DFT results

When CH4N2Se (space group P2_12_12) (at a pressure of 1 GPa) is calculated with PET-OMat-S+D3(BJ) (machine-learned potential), the volume is 10.6 Å³ per atom.
When PtYb (space group Pm-3m) (+1.2% isotropic strain within the (111) plane) is calculated with r2SCAN meta-GGA, the strain energy per atom is 2.981 meV per atom and the average of the two in-plane principal stresses (tension taken as positive) is 1.826 GPa.
Experiment gives C20H10N4O2 (P-1) at ambient pressure a volume of 10.30 Å³/atom (296 K, diffraction). When C20H10N4O2 (space group P-1) (at a pressure of 4 GPa) is calculated with rVV10, the volume is 8.6 Å³ per atom.
When InCu2AgCo2 (space group P3m1) is calculated with PET-OMat-S (machine-learned potential), the volume is 13.9 Å³ per atom.
When Hf4InC2Bi (space group P-6m2) is calculated with r2SCAN meta-GGA, the density of states within about 0.2 eV of the Fermi energy is 0.283 states/eV per atom.
We ran BEEF-vdW on PbGaKS4 (space group I-4) (fixed KGaSnS4 cell) (remark: doubtful) and found that its mh* (harmonic average over directions) is 1.705 m₀.
When Os2As2TeSe (space group P-1) is calculated with HSE06 hybrid DFT, the formation energy per atom is -0.40 eV/atom.
When NiCuTi4 (space group P4/mmm) is calculated with DFT (PBEsol), the C33 is 173.9 GPa, the C44 is 88.82 GPa, the isotropic Poisson ratio (VRH) is 0.314, the speed of sound (longitudinal, polycrystalline) is 6.150 km s⁻¹, the vt (polycrystal) is 3.203 km s⁻¹ and the Debye temperature derived from elastic moduli is 437.7 K.